Relaxed structures from a DFT study of Se on O's site in WO3 (P21/c)

They can include metastable forms and reference structures, such as a clean host or a free molecule. Learned potentials proposed many of the starting structures, and made any amorphous part.

A periodic cell (O119SeW40, charge +6), relaxed in r2SCAN with forces of up to 0.10 eV/Å left:
160
Lattice="5.0934 -10.3897 7.7434 -10.3788 -5.1948 -7.7494 5.4774 -10.3897 -7.7316" pbc="T T T"
W -3.609 -14.312 -13.887
O -6.334 -11.368 -11.56
O -1.028 -16.599 -11.535
O -4.382 -15.281 -10.782
O -2.598 -12.674 -10.055
W 1.493 -14.146 -9.954
O -5.288 -13.253 -9.965
O 0.035 -18.46 -9.864
O -2.596 -17.96 -9.931
O -0.05 -13.181 -9.938
O -2.147 -20.6 -9.474
W -3.492 -14.074 -9.491
O -2.175 -10.151 -9.451
W -0.952 -22.168 -9.426
W -0.941 -16.969 -9.439
O 0.429 -15.791 -9.438
O -2.239 -15.339 -9.42
W -6.352 -11.549 -9.402
W -0.984 -11.528 -9.405
O -4.798 -10.629 -9.438
O -7.521 -10.18 -9.443
O 1.54 -19.198 -7.802
O 1.455 -13.976 -7.788
O -3.789 -8.785 -7.811
O -1.06 -22.46 -7.708
O -1.139 -17.221 -7.716
O -3.837 -13.898 -7.741
O -6.387 -12.004 -7.71
O -1.115 -11.987 -7.72
O 4.185 -11.941 -7.695
O -6.529 -6.878 -7.716
O 2.617 -20.988 -6.054
O -0.063 -20.599 -6.062
W 1.471 -19.588 -6.092
O -2.709 -15.781 -6.078
O -0.127 -15.406 -6.075
W 1.381 -14.418 -6.091
O -2.668 -10.577 -6.06
O 2.636 -10.536 -6.062
O -5.363 -10.199 -6.054
W -3.832 -9.196 -6.107
W 1.446 -9.157 -6.088
O -5.41 -5.028 -6.071
O 2.588 -15.771 -6.044
O 5.193 -15.393 -6.042
O -0.057 -10.188 -6.035
O -7.996 -5.34 -5.987
W -3.857 -14.427 -5.854
W 4.117 -11.84 -5.766
O 5.248 -10.12 -5.842
O -2.356 -18.393 -5.578
O 2.944 -18.377 -5.559
O 0.346 -18.007 -5.574
O -2.32 -13.173 -5.587
O 2.968 -13.176 -5.565
O 0.365 -12.798 -5.56
O 5.628 -12.783 -5.581
O -7.648 -7.986 -5.561
O -2.351 -7.98 -5.562
O 2.952 -7.948 -5.561
O -4.961 -7.613 -5.57
O 2.911 -23.561 -5.486
W -1.154 -22.141 -5.524
W -1.171 -17.032 -5.541
W 4.109 -16.978 -5.535
O -4.92 -12.797 -5.544
W -6.437 -11.776 -5.546
W -1.143 -11.777 -5.534
O 0.338 -7.598 -5.531
W -6.467 -6.619 -5.514
W -1.181 -6.592 -5.529
O 0.362 -23.212 -5.449
O 1.407 -19.804 -3.913
O -3.829 -14.657 -3.931
O 1.319 -14.689 -3.916
O 6.723 -14.628 -3.898
O -3.875 -9.462 -3.914
O 1.481 -9.44 -3.85
O -3.905 -4.19 -3.92
O 4.129 -21.713 -3.819
O -1.273 -16.622 -3.832
O 4.076 -16.588 -3.826
O -6.489 -11.405 -3.832
O -1.183 -11.392 -3.818
O 4.009 -11.314 -3.844
O -1.265 -6.155 -3.828
Se 4.364 -9.507 -3.356
O -0.258 -8.039 -2.263
W 1.398 -19.403 -2.211
W 6.621 -19.336 -2.215
O -0.235 -18.465 -2.161
O 5.077 -18.385 -2.177
O -2.905 -18.016 -2.18
O 2.459 -17.952 -2.195
O 7.777 -17.943 -2.166
W 1.167 -14.514 -2.181
W -3.774 -14.255 -2.173
W 6.848 -14.322 -2.178
O -5.441 -13.274 -2.193
O -0.242 -13.28 -2.176
O 5.146 -13.164 -2.197
O -2.796 -12.77 -2.202
O 2.31 -12.81 -2.182
W -3.833 -9.163 -2.201
W 1.252 -8.921 -2.173
O -2.833 -7.598 -2.218
O 2.498 -7.608 -2.165
W 1.179 -3.976 -2.211
O -0.247 -2.873 -2.173
O -2.826 -2.372 -2.163
O 3.556 -10.068 -1.866
O -4.994 -15.843 -1.762
W 3.831 -12.045 -1.791
O 5.633 -20.973 -1.652
O 8.202 -20.544 -1.735
W -1.433 -17.078 -1.705
W 4.035 -16.773 -1.674
O 0.208 -15.944 -1.725
O 5.531 -15.759 -1.692
O -2.38 -15.391 -1.727
O 2.851 -15.355 -1.722
W -1.121 -11.663 -1.686
O -4.978 -10.656 -1.703
O 0.401 -10.666 -1.666
O -2.328 -10.199 -1.748
W -1.434 -6.415 -1.691
O 0.237 -5.51 -1.721
O -2.452 -4.96 -1.669
O -3.995 -13.969 -0.121
O 1.242 -14.038 -0.081
O 6.595 -13.992 -0.081
O 1.379 -8.86 -0.109
O 1.27 -3.624 -0.063
O 6.593 -19.139 -0.049
O 3.947 -17.185 0.025
O -1.306 -12.022 0.014
O 3.893 -12.003 -0.036
O -1.396 -6.833 0.004
W 1.201 -14.428 1.636
W 6.522 -14.407 1.627
W 1.275 -9.179 1.642
W 1.253 -4.026 1.646
O 2.382 -15.786 1.683
O 7.707 -15.778 1.666
O 4.999 -15.399 1.663
O 2.41 -10.584 1.714
O -0.256 -10.202 1.672
O 5.01 -10.184 1.718
O 2.413 -5.401 1.675
O 2.744 -13.197 2.129
O 5.428 -12.792 2.106
O 2.763 -7.983 2.143
O 0.151 -7.603 2.09
O 0.136 -12.81 2.157
W -1.334 -11.754 2.217
W 3.894 -11.833 2.181
O 6.429 -14.645 3.813
O 1.201 -9.363 3.815
O 3.869 -11.435 3.91
W 3.836 -11.552 5.981

A periodic cell (O47SeW16, charge +6), relaxed in r2SCAN with forces of up to 0.33 eV/Å left:
64
Lattice="0 -10.3897 0 10.5708 0 0.0118 5.0934 -5.1948 7.7434" pbc="T T T"
O 9.45 -6.846 0.025
O 3.819 -6.968 0.058
O 6.542 -3.321 0.058
O 9.24 -1.68 0.054
O 4.085 -1.562 0.053
W 1.194 -9.092 1.506
O 2.406 -10.419 1.612
O 10.301 -10.12 1.642
W 6.537 -9.282 1.645
O 7.65 -5.326 1.571
W 1.243 -4.062 1.636
O 7.728 -10.644 1.72
O 2.365 -5.525 1.746
O 5.056 -4.992 1.658
O 5.035 -10.294 1.819
O 10.28 -5.015 1.776
O 7.996 -7.974 2.007
W 6.601 -3.776 1.968
O 2.719 -2.768 2.029
O 5.315 -7.706 2.102
W 8.995 -6.486 2.148
O 10.731 -2.407 2.13
W 3.801 -11.731 2.201
W 9.323 -11.699 2.241
W 4.089 -6.405 2.17
O 10.735 -7.559 2.321
O 8.073 -2.789 2.286
O 5.381 -2.452 2.321
O 2.448 -8.101 2.81
O 6.62 -9.351 3.807
O 6.539 -4.409 3.821
O 11.867 -4.145 3.827
O 3.665 -11.411 3.91
O 9.295 -11.366 3.946
Se 11.896 -7.224 3.895
O 8.954 -6.197 3.872
O 3.977 -6.136 3.905
O 10.951 -8.567 4.578
O 4.893 -13.298 5.396
O 7.561 -12.856 5.452
W 6.517 -9.038 5.515
O 12.954 -7.673 5.459
W 6.388 -3.917 5.548
O 10.21 -13.245 5.593
O 5.071 -7.965 5.556
O 7.87 -7.73 5.629
W 11.748 -3.839 5.551
O 12.881 -12.82 5.716
O 10.683 -5.64 5.784
O 5.368 -10.658 5.868
O 13.276 -5.086 6.026
W 8.977 -11.79 6.095
W 14.526 -11.757 6.051
O 7.964 -10.318 6.058
W 14.433 -6.455 6.111
W 9.009 -6.297 6.117
O 10.636 -10.583 6.224
O 13.333 -10.212 6.165
W 11.83 -9.273 6.179
O 5.432 -5.418 6.156
O 7.997 -4.869 6.25
O 6.347 -13.75 7.6
O 11.584 -14.208 7.657
O 6.38 -8.943 7.662

A periodic cell (O119SeW40, charge +6), relaxed in r2SCAN with forces of up to 0.11 eV/Å left:
160
Lattice="5.0934 -10.3897 7.7434 -10.3788 -5.1948 -7.7494 5.4774 -10.3897 -7.7316" pbc="T T T"
W -3.73 -14.374 -13.901
O -2.447 -13.285 -12.662
Se -3.587 -12.397 -11.629
O -6.352 -11.378 -11.589
O -0.997 -16.607 -11.533
O -4.508 -13.775 -11.002
W 1.513 -14.165 -9.954
O -2.599 -12.798 -10.042
O 0.088 -18.486 -9.88
O -2.563 -17.96 -9.917
O -0.015 -13.191 -9.929
O -4.816 -10.756 -9.595
W -1.082 -21.936 -9.392
O -2.219 -20.547 -9.387
W -0.866 -17.021 -9.436
O 0.487 -15.821 -9.429
O -4.838 -15.734 -9.381
O -2.126 -15.397 -9.418
W -3.605 -14.462 -9.372
W -1.032 -11.565 -9.391
W -6.507 -11.435 -9.421
O -2.25 -10.22 -9.446
O -7.516 -10.02 -9.333
O 1.56 -19.221 -7.782
O 1.479 -13.971 -7.79
O -3.774 -8.804 -7.811
O -1.113 -22.388 -7.681
O -1.077 -17.251 -7.706
O -3.812 -13.792 -7.72
O -1.133 -12.017 -7.701
O 4.143 -11.979 -7.682
O -6.395 -11.944 -7.739
O -6.495 -6.818 -7.698
W 1.44 -19.606 -6.076
O -2.723 -15.771 -6.071
O 2.563 -15.796 -6.056
O -0.122 -15.376 -6.066
W 1.411 -14.382 -6.093
O -2.684 -10.585 -6.065
O 2.578 -10.594 -6.069
W 1.422 -9.203 -6.094
W -3.711 -9.112 -6.091
O -5.401 -5.025 -6.087
O 2.557 -21.092 -6.02
O -0.081 -20.577 -6.049
O 5.173 -15.372 -6.023
O -0.11 -10.175 -6.032
O -5.354 -10.095 -6.031
O 5.17 -10.143 -6.018
O -8.001 -5.281 -5.965
W -3.869 -14.426 -5.823
W -1.391 -22.057 -5.594
O -2.331 -18.371 -5.585
O 2.978 -18.41 -5.575
O 0.38 -17.992 -5.578
O 0.36 -12.789 -5.559
O -2.307 -7.952 -5.593
O 2.953 -8.001 -5.572
O -7.658 -7.947 -5.577
O -4.939 -7.592 -5.568
O 0.389 -23.119 -5.499
W -1.12 -16.992 -5.55
W 4.065 -16.96 -5.527
O -2.334 -13.172 -5.544
O 2.941 -13.21 -5.534
O 5.607 -12.758 -5.529
O -4.934 -12.726 -5.532
W -1.158 -11.791 -5.51
W 4.065 -11.81 -5.502
W -6.331 -11.575 -5.549
O 0.367 -7.573 -5.539
W -6.449 -6.613 -5.518
W -1.1 -6.52 -5.529
O 1.421 -19.771 -3.928
O 1.374 -14.663 -3.903
O -3.898 -14.645 -3.932
O 6.699 -14.577 -3.907
O -3.801 -9.45 -3.924
O 1.422 -9.423 -3.903
O -3.911 -4.206 -3.923
O 4.078 -21.677 -3.832
O -1.227 -16.601 -3.844
O 4.021 -16.567 -3.821
O -1.195 -11.407 -3.796
O 4.008 -11.364 -3.798
O -6.509 -11.298 -3.829
O -1.203 -6.153 -3.823
O -0.279 -2.772 -2.253
W 1.342 -19.377 -2.209
W 6.653 -19.351 -2.212
O 5.086 -18.383 -2.202
O -2.878 -17.955 -2.181
O 2.471 -17.982 -2.155
O 7.781 -17.943 -2.172
W 1.303 -14.454 -2.173
W -3.96 -14.164 -2.165
W 6.637 -14.146 -2.213
O -5.467 -13.19 -2.203
O 5.127 -13.137 -2.193
O -2.783 -12.807 -2.191
W -3.741 -9.156 -2.205
W 1.386 -9.001 -2.21
O -0.068 -7.948 -2.18
O 2.705 -7.657 -2.223
O -2.724 -7.633 -2.197
W 1.182 -3.791 -2.206
O -2.818 -2.372 -2.175
O -0.228 -18.45 -2.145
O -0.174 -13.25 -2.139
O 2.439 -12.822 -2.134
O 5.563 -20.963 -1.684
O 8.142 -20.53 -1.651
W -1.411 -16.892 -1.671
W 4.084 -16.819 -1.664
O 0.239 -15.875 -1.721
O -5.032 -15.785 -1.704
O 5.549 -15.762 -1.694
O -2.421 -15.39 -1.708
O 2.876 -15.389 -1.697
W -1.129 -11.727 -1.651
W 3.81 -11.743 -1.686
O -4.998 -10.618 -1.708
O -2.358 -10.258 -1.707
W -1.303 -6.394 -1.661
O 0.274 -5.389 -1.688
O -2.416 -4.991 -1.69
O 0.282 -10.594 -1.643
O 2.862 -10.2 -1.636
O -3.957 -13.909 -0.105
O 1.204 -3.524 -0.05
O 6.555 -19.147 -0.046
O 3.999 -17.189 0.043
O 1.285 -14.008 -0.041
O 6.555 -13.901 -0.033
O 3.923 -12.038 0.042
O 1.358 -8.664 -0.044
O -1.324 -6.807 0.037
O -1.347 -12.061 0.075
O 2.407 -15.768 1.704
O 7.634 -15.743 1.738
O 5.009 -15.336 1.694
W 1.205 -14.427 1.663
W 6.428 -14.165 1.685
O 2.366 -10.54 1.655
O -0.237 -10.117 1.711
O 4.987 -10.131 1.682
W 1.414 -8.921 1.682
O 2.396 -5.355 1.662
W 1.209 -3.977 1.65
O 2.833 -7.923 2.139
O 2.697 -13.153 2.21
O 0.051 -12.825 2.164
O 5.399 -12.704 2.163
W 3.747 -11.711 2.195
W -1.197 -11.525 2.158
O 0.164 -7.557 2.176
O 6.45 -14.571 3.837
O 1.246 -9.366 3.814
O 3.795 -11.297 3.894
W 3.786 -11.549 6.096

A periodic cell (O47SeW16, charge +6), relaxed in r2SCAN with forces of up to 0.21 eV/Å left:
64
Lattice="0 -10.3897 0 10.5708 0 0.0118 5.0934 -5.1948 7.7434" pbc="T T T"
O 3.907 -6.834 0.024
O 9.393 -6.83 0.079
O 6.839 -3.365 0.139
O 4.048 -1.627 0.052
O 9.288 -1.637 0.097
O 10.326 -10.067 1.65
W 1.308 -9.065 1.56
O 5.091 -4.901 1.564
O 7.696 -10.702 1.698
O 5.009 -10.215 1.731
W 6.54 -9.279 1.678
O 7.692 -5.39 1.692
W 1.147 -3.887 1.677
O 2.401 -10.478 1.797
W 4.248 -6.403 1.777
O 10.298 -4.967 1.772
O 2.276 -5.598 1.89
O 8.09 -8.067 2.122
O 5.519 -7.55 2.147
W 6.794 -3.817 2.117
O 2.813 -2.851 2.109
O 10.803 -2.297 2.146
W 3.914 -11.814 2.208
W 9.331 -11.573 2.165
W 9.116 -6.607 2.18
O 5.517 -2.423 2.228
O 10.81 -7.6 2.267
O 8.235 -2.811 2.374
O 2.66 -7.958 2.545
Se 12.563 -6.534 3.461
O 6.517 -9.383 3.793
O 3.683 -6.141 3.775
O 6.51 -4.357 3.845
O 11.815 -4.165 3.847
O 3.864 -11.477 3.911
O 9.289 -11.253 3.903
O 9.134 -6.283 3.895
O 7.674 -12.807 5.415
O 12.885 -7.651 5.403
W 6.413 -8.975 5.496
O 4.908 -7.947 5.511
O 5.015 -13.233 5.596
O 10.218 -13.165 5.596
O 10.315 -8.1 5.587
O 7.623 -7.638 5.602
W 11.742 -3.784 5.592
O 12.92 -12.819 5.661
W 6.691 -3.886 5.653
W 9.176 -11.529 5.92
O 5.343 -10.57 5.99
O 7.963 -10.239 5.996
O 10.627 -5.422 5.988
O 7.989 -5.057 5.995
O 13.203 -5.107 6.023
W 4.008 -11.785 6.072
O 10.675 -10.545 6.061
O 13.24 -10.238 6.064
W 9.285 -6.622 6.061
W 14.488 -6.385 6.14
O 5.359 -5.351 6.145
W 11.941 -9.01 6.197
O 6.594 -13.812 7.635
O 11.663 -14.062 7.719
O 6.408 -8.88 7.702

A periodic cell (O119SeW40, charge +6), relaxed in r2SCAN:
160
Lattice="5.0934 -10.3897 7.7434 -10.3788 -5.1948 -7.7494 5.4774 -10.3897 -7.7316" pbc="T T T"
W -3.718 -14.362 -13.904
O -0.986 -16.607 -11.567
O -6.313 -11.382 -11.583
O -2.564 -18.004 -9.955
W 1.563 -14.223 -9.967
O -2.612 -12.889 -10.033
O 0.033 -18.397 -9.865
O -5.211 -13.223 -9.913
O 0.024 -13.217 -9.946
O -4.793 -15.768 -9.5
O -2.256 -15.388 -9.531
O -4.8 -10.599 -9.462
O -2.237 -10.285 -9.492
W -1.054 -21.96 -9.391
O -2.204 -20.585 -9.406
W -1.059 -16.796 -9.434
O 0.452 -15.79 -9.429
W -6.329 -11.571 -9.406
W -1.034 -11.648 -9.429
O -7.491 -10.204 -9.425
W -3.783 -14.192 -9.343
O 1.573 -19.261 -7.764
O 1.546 -14.018 -7.786
O -3.69 -8.787 -7.784
O -1.072 -22.413 -7.688
O -1.188 -17.139 -7.718
O -6.347 -11.976 -7.687
O -1.121 -12.036 -7.697
O 4.151 -12.011 -7.681
O -6.446 -6.782 -7.689
O -3.736 -13.826 -7.626
O -0.082 -15.371 -6.059
W 1.487 -14.448 -6.09
O 2.582 -10.625 -6.052
O -0.093 -10.17 -6.054
W 1.427 -9.193 -6.095
W -3.632 -9.093 -6.055
O -5.385 -4.995 -6.076
O -0.068 -20.583 -6.015
W 1.303 -19.393 -6.036
O 2.605 -15.858 -6.033
O -2.743 -15.759 -6.033
O 5.197 -15.39 -6.039
O -2.669 -10.619 -6.036
O -5.316 -10.116 -6.03
O 5.18 -10.145 -6.01
O -8.003 -5.291 -5.952
O 2.454 -21.239 -5.857
O 0.356 -17.92 -5.678
W -4.023 -14.281 -5.694
W -1.275 -22.134 -5.552
O 3.028 -18.494 -5.578
O -2.276 -18.398 -5.584
W -1.33 -16.811 -5.581
O 0.414 -12.773 -5.621
O 5.648 -12.734 -5.58
W -1.121 -11.849 -5.631
W -6.455 -11.443 -5.587
O -7.613 -7.984 -5.592
O -2.223 -7.998 -5.58
O 2.997 -8.032 -5.569
O -4.9 -7.584 -5.599
O 0.436 -7.565 -5.563
O 0.401 -23.188 -5.462
W 4.146 -17.056 -5.542
O -2.256 -13.218 -5.503
O 2.995 -13.243 -5.535
O -4.884 -12.721 -5.486
W 4.03 -11.783 -5.531
W -6.428 -6.625 -5.543
W -1.03 -6.5 -5.543
O 2.793 -23.614 -5.179
Se 2.13 -22.185 -4.345
O 3.832 -21.798 -3.953
O 1.414 -19.776 -3.92
O -1.248 -16.552 -3.855
O -3.891 -14.716 -3.896
O 1.398 -14.597 -3.914
O 6.695 -14.603 -3.935
O -3.858 -9.375 -3.926
O 1.415 -9.421 -3.916
O -3.874 -4.244 -3.945
O 4.093 -16.64 -3.841
O -1.136 -11.389 -3.836
O 4.038 -11.387 -3.828
O -6.504 -11.289 -3.847
O -1.162 -6.181 -3.832
W 1.37 -19.364 -2.174
W 6.677 -19.384 -2.237
O 5.138 -18.41 -2.176
O -2.76 -18.008 -2.181
O 2.542 -18.008 -2.159
O 7.821 -17.995 -2.19
W 1.358 -14.282 -2.192
W 6.648 -14.187 -2.232
O -5.447 -13.202 -2.224
O 5.136 -13.185 -2.184
O -2.775 -12.833 -2.24
W -3.927 -8.999 -2.21
W 1.404 -8.966 -2.22
O -0.14 -8.014 -2.159
O -2.747 -7.629 -2.165
O 2.558 -7.594 -2.216
W 1.339 -3.818 -2.219
O -0.166 -2.805 -2.187
O -2.764 -2.437 -2.199
O -0.152 -18.389 -2.148
W -3.944 -14.18 -2.115
O -0.151 -13.221 -2.13
O 2.527 -12.818 -2.136
W -1.179 -11.562 -1.935
O 5.529 -21.026 -1.786
O -2.371 -10.239 -1.759
O 8.138 -20.62 -1.7
W -1.29 -16.813 -1.657
W 4.087 -16.807 -1.659
O -5.025 -15.791 -1.674
O 0.27 -15.817 -1.709
O 5.587 -15.792 -1.7
O -2.42 -15.397 -1.691
O 2.896 -15.42 -1.718
W 3.969 -11.652 -1.677
O -4.987 -10.619 -1.713
O 0.305 -10.614 -1.665
O 2.896 -10.201 -1.694
W -1.236 -6.418 -1.652
O 0.288 -5.411 -1.697
O -2.408 -5.038 -1.714
O 6.6 -19.208 -0.059
O -3.954 -13.886 -0.111
O 1.344 -14.02 -0.024
O 6.623 -13.957 -0.045
O -1.357 -12.048 0.016
O 3.999 -11.985 0.043
O 1.44 -8.732 -0.04
O 1.282 -3.578 -0.047
O 4.031 -17.198 0.051
O -1.288 -6.825 0.054
O -0.233 -10.119 1.61
O 2.412 -15.868 1.683
O 7.681 -15.797 1.709
O 5.025 -15.336 1.699
W 1.273 -14.49 1.667
W 6.569 -14.266 1.667
W -1.069 -11.637 1.749
O 2.397 -10.626 1.69
O 4.971 -10.128 1.709
W 1.54 -8.998 1.688
O 2.385 -5.381 1.705
W 1.138 -3.89 1.667
O 5.481 -12.744 2.135
O 2.943 -7.99 2.145
O 2.804 -13.256 2.2
O 0.217 -12.769 2.163
W 3.862 -11.825 2.201
O 0.241 -7.599 2.151
O 6.504 -14.593 3.815
O 1.254 -9.387 3.776
O 3.881 -11.391 3.897
W 3.832 -11.617 6.085

A periodic cell (O47SeW16, charge +6), relaxed in HSE06 with forces of up to 0.29 eV/Å left:
64
Lattice="0 -10.3897 0 10.5708 0 0.0118 5.0934 -5.1948 7.7434" pbc="T T T"
O 9.454 -6.795 0.021
O 6.547 -3.375 0.034
O 9.224 -1.624 0.038
O 4.088 -1.518 0.049
O 3.809 -6.91 0.058
W 1.2 -9.092 1.526
W 6.532 -9.284 1.649
O 7.69 -5.29 1.609
W 1.245 -4.074 1.645
O 2.43 -10.392 1.651
O 10.339 -10.138 1.678
O 5.099 -5.028 1.679
O 7.763 -10.597 1.771
O 2.397 -5.5 1.792
O 10.312 -5.044 1.809
O 5.066 -10.323 1.858
O 7.971 -7.941 1.967
W 6.604 -3.767 1.963
O 2.688 -2.733 2.004
O 5.285 -7.733 2.064
O 10.693 -2.435 2.091
W 3.791 -11.731 2.2
W 9.328 -11.693 2.241
W 8.994 -6.489 2.153
W 4.1 -6.403 2.17
O 8.036 -2.743 2.242
O 10.742 -7.575 2.321
O 5.354 -2.487 2.268
O 2.433 -8.096 2.819
O 6.607 -9.288 3.821
O 6.537 -4.35 3.817
O 11.852 -4.095 3.841
O 3.673 -11.464 3.903
O 9.307 -11.413 3.941
Se 11.902 -7.232 3.897
O 8.953 -6.251 3.869
O 3.99 -6.18 3.898
O 10.964 -8.548 4.579
O 4.922 -13.261 5.434
O 12.957 -7.689 5.445
O 7.584 -12.887 5.487
W 6.52 -9.024 5.522
W 6.388 -3.915 5.543
O 10.228 -13.222 5.644
O 5.095 -7.941 5.609
W 11.749 -3.828 5.557
O 7.901 -7.759 5.67
O 12.906 -12.851 5.751
O 5.334 -10.621 5.848
O 10.654 -5.634 5.763
O 7.941 -10.345 6.009
O 13.251 -5.109 5.983
W 8.97 -11.79 6.097
W 14.532 -11.746 6.053
O 13.291 -10.242 6.104
W 14.423 -6.448 6.099
W 9.008 -6.302 6.116
O 5.396 -5.386 6.112
O 10.608 -10.561 6.189
W 11.824 -9.285 6.155
O 7.958 -4.909 6.205
O 6.359 -13.793 7.619
O 11.583 -14.268 7.667
O 6.389 -8.997 7.678

A periodic cell (O47SeW16, charge +5, net moment 1 μB), relaxed in HSE06 with forces of up to 0.13 eV/Å left:
64
Lattice="0 -10.3897 0 10.5708 0 0.0118 5.0934 -5.1948 7.7434" pbc="T T T"
O 3.994 -6.694 0.037
O 9.393 -6.725 0.089
O 6.767 -3.492 0.13
O 3.995 -1.48 0.077
O 10.328 -10.156 1.427
W 1.213 -9.141 1.492
O 7.641 -10.541 1.725
W 6.389 -8.971 1.705
O 2.441 -5.317 1.653
O 5.036 -4.961 1.678
W 1.252 -3.953 1.669
W 8.941 -1.31 1.733
O 5.024 -10.133 1.808
O 7.73 -5.371 1.812
O 10.352 -4.987 1.847
O 2.391 -10.426 1.893
W 6.524 -4.083 1.995
O 8.074 -7.973 2.077
O 5.421 -7.466 2.141
O 2.738 -2.705 2.107
W 3.977 -11.768 2.233
O 2.742 -7.91 2.183
W 9.27 -6.634 2.237
W 3.803 -6.523 2.173
O 8.081 -2.754 2.231
O 5.458 -2.385 2.179
O 10.809 -2.199 2.229
O 10.791 -7.703 2.281
Se 11.154 -11.641 3.683
O 9.465 -11.281 3.711
O 6.532 -9.272 3.818
O 6.444 -4.229 3.845
O 3.863 -11.476 3.942
O 9.165 -6.338 3.934
O 3.842 -6.107 3.899
O 11.833 -4.088 3.859
O 7.705 -12.756 5.41
W 6.414 -8.951 5.521
O 4.901 -7.934 5.525
O 12.859 -7.684 5.502
O 10.222 -13.141 5.609
W 6.67 -3.81 5.603
W 11.72 -3.809 5.582
O 5.036 -13.164 5.652
O 12.945 -12.872 5.726
O 10.254 -8.065 5.734
O 7.605 -7.61 5.686
O 10.663 -10.569 5.805
W 3.878 -6.33 5.866
O 7.938 -5.029 5.919
O 5.316 -10.52 5.978
O 13.177 -10.274 6.001
O 7.931 -10.211 6.01
O 10.585 -5.377 5.985
W 14.545 -11.724 6.102
W 9.103 -11.54 6.088
W 9.234 -6.562 6.096
O 5.295 -5.327 6.062
O 13.164 -5.102 6.054
W 11.892 -8.996 6.151
O 6.584 -13.882 7.583
O 11.588 -14.004 7.731
O 6.278 -8.784 7.727
O 14.277 -6.879 7.719

A periodic cell (O47SeW16, charge +4), relaxed in HSE06 with forces of up to 0.16 eV/Å left:
64
Lattice="0 -10.3897 0 10.5708 0 0.0118 5.0934 -5.1948 7.7434" pbc="T T T"
O 3.91 -6.808 0.03
O 6.618 -3.425 0.048
O 4.1 -1.599 0.024
O 9.253 -1.539 0.047
O 9.432 -6.849 0.051
W 1.314 -9.107 1.525
O 2.475 -10.463 1.587
W 6.613 -9.215 1.643
O 7.753 -5.275 1.612
W 1.326 -4.022 1.639
O 5.104 -10.253 1.743
O 5.11 -5.037 1.699
O 7.826 -10.538 1.769
O 10.445 -10.174 1.811
O 2.572 -5.321 1.75
O 10.464 -5.178 1.751
W 6.423 -3.896 1.932
O 10.743 -2.471 2.047
O 8.05 -7.905 2.063
O 5.419 -7.645 2.062
O 2.76 -2.693 2.074
W 3.877 -11.684 2.192
O 2.675 -7.974 2.24
W 3.942 -6.645 2.213
W 9.046 -6.397 2.164
O 8.056 -2.785 2.216
O 5.432 -2.415 2.249
W 9.252 -1.461 2.186
O 10.728 -7.786 2.656
O 6.528 -9.306 3.806
O 6.557 -4.321 3.798
O 11.818 -4.111 3.811
O 9.308 -11.464 3.898
O 3.794 -11.37 3.886
Se 10.181 -8.946 3.939
O 3.989 -6.259 3.899
O 9.01 -6.133 3.878
O 10.3 -7.956 5.433
O 4.977 -13.218 5.465
O 7.652 -12.886 5.491
W 6.48 -9.001 5.513
O 12.951 -7.705 5.542
W 6.52 -3.842 5.534
W 11.766 -3.815 5.519
O 10.267 -13.161 5.63
O 12.954 -12.835 5.642
O 4.981 -7.98 5.626
O 7.698 -7.659 5.619
O 5.294 -10.587 5.947
O 7.905 -10.326 5.926
O 10.591 -5.373 5.94
O 13.221 -5.104 5.937
W 14.528 -11.758 6.079
W 9.155 -11.625 6.087
O 10.582 -10.489 6.125
O 13.204 -10.293 6.071
W 11.942 -9.043 6.079
W 9.113 -6.374 6.088
W 14.47 -6.393 6.079
O 5.361 -5.351 6.076
O 7.908 -5.026 6.133
O 6.337 -13.826 7.615
O 11.733 -14.121 7.677
O 6.445 -8.929 7.674

A periodic cell (O47SeW16, charge +3, net moment 1 μB), relaxed in HSE06 with forces of up to 0.24 eV/Å left:
64
Lattice="0 -10.3897 0 10.5708 0 0.0118 5.0934 -5.1948 7.7434" pbc="T T T"
O 9.279 -6.811 0.025
O 3.969 -1.608 0.009
O 3.691 -6.897 0.112
O 6.687 -3.454 0.076
O 9.112 -1.573 0.063
O 10.466 -10.205 1.432
W 1.301 -9.127 1.437
O 2.547 -10.411 1.617
O 5.153 -10.29 1.648
O 5.103 -5.103 1.637
W 1.2 -3.911 1.645
W 6.459 -9.069 1.664
O 7.807 -5.287 1.723
O 10.412 -5.091 1.675
O 7.834 -10.45 1.899
O 2.51 -5.293 1.863
W 6.507 -4.088 1.869
O 5.348 -7.623 2.033
O 10.694 -2.406 2.013
W 9.118 -1.346 1.974
O 2.715 -2.698 2.137
W 3.952 -11.793 2.177
O 8.006 -7.89 2.163
O 10.739 -7.723 2.199
W 9.272 -6.629 2.212
O 5.417 -2.474 2.206
W 3.769 -6.586 2.259
O 8.046 -2.683 2.33
O 2.652 -7.97 2.378
O 9.694 -11.094 3.815
O 6.395 -9.316 3.81
O 6.455 -4.317 3.795
O 11.684 -4.118 3.826
O 3.85 -11.352 3.861
O 9.207 -6.218 3.894
Se 11.418 -10.742 4.01
O 3.986 -6.234 3.956
O 7.705 -12.864 5.337
O 5.003 -13.118 5.488
W 6.512 -9.059 5.518
O 7.66 -7.684 5.539
O 12.91 -7.725 5.529
W 11.775 -3.869 5.535
W 6.486 -3.744 5.493
O 12.97 -12.912 5.565
O 10.241 -8.012 5.574
O 10.261 -13.108 5.707
O 4.969 -7.939 5.705
O 7.852 -10.365 5.879
O 13.15 -5.159 5.908
O 5.229 -10.513 6.019
O 13.086 -10.327 6
W 11.714 -8.91 6.016
W 14.497 -6.424 6.035
O 10.542 -5.345 6.025
O 7.853 -5.078 6.008
W 14.396 -11.617 6.073
W 9.083 -6.396 6.06
O 5.268 -5.287 6.132
W 9.129 -11.682 6.213
O 10.469 -10.532 6.455
O 6.53 -13.789 7.531
O 11.777 -14.06 7.701
O 6.486 -8.881 7.681
